Calculated properties

VMoCo2 (Fm-3m) by DFT-PBE → magnetic moment 1.10 μB/atom
BeSbO2F (P21) by rev-vdW-DF2 → atomic volume 12.9 Å3/atom
CsZnSb (P4/nmm) by DFT (r2SCAN) → formation energy -0.45 eV per atom
Cs2Pd3Se4 (Fmmm) by hybrid DFT (HSE06) → computed band gap E_g 1.83 eV
Mg4Ni2PtO8 (I4/mmm) by r2SCAN+U → formation energy -2.12 eV per atom
Cs2SnI2Br4 (I4/mmm) by an optimally tuned hybrid with spin-orbit coupling → computed band gap E_g 2.51 eV; vs observed: Cs2SnI2Br4 (alloy, Fm-3m): band gap = 1.63 eV (film, from diffuse reflectance spectra)
YMnFe4S4 (P2/m) by DFT (r2SCAN) → atomic volume 15.9 Å3/atom
Mn4TaS8 (P1) by DFT (r2SCAN) → computed band gap E_g 0.00 eV
MgHf (Pm-3m) by DFT (r2SCAN) → magnetic moment 0.00 μB/atom
CsBe4SbAs2 (P4/mmm) by hybrid DFT (HSE06) → computed band gap E_g 0.54 eV
EuZn2P2 (P-3m1), U: 5, valence: 2 by r2SCAN+U, with Eu²⁺ and U = 5 eV → top of the occupied 4f states (r2SCAN+U) -1.3 eV, r2SCAN+U energy of the lowest unoccupied 4f state 8.8 eV
Lu3RuRhIn4 (P-6) by DFT (r2SCAN) → formation energy -0.62 eV per atom
Y3AlO6 (Cmc2_1) by hybrid DFT (HSE06) → magnetic moment 0.00 μB/atom
Lu2Ni6Zn11 (R32) by DFT (r2SCAN) → formation energy -0.31 eV per atom
Mn3N4 (Fd-3m) by DFT (r2SCAN) → magnetic moment 1.29 μB/atom
TiSi5O12 (I-4m2) by DFT (r2SCAN) → atomic volume 21.2 Å3/atom